ThRh2Si2 (I4/mmm), +2.4% biaxial strain in the (100) plane; r²SCAN; volume 18 Å³/atom
gallium arsenide (GaAs), -4.5% uniaxial strain along [111]; revPBE; volume 24 Å³/atom; vs experiment: unstrained GaAs (F-43m): volume = 22.59 Å³/atom (diffraction)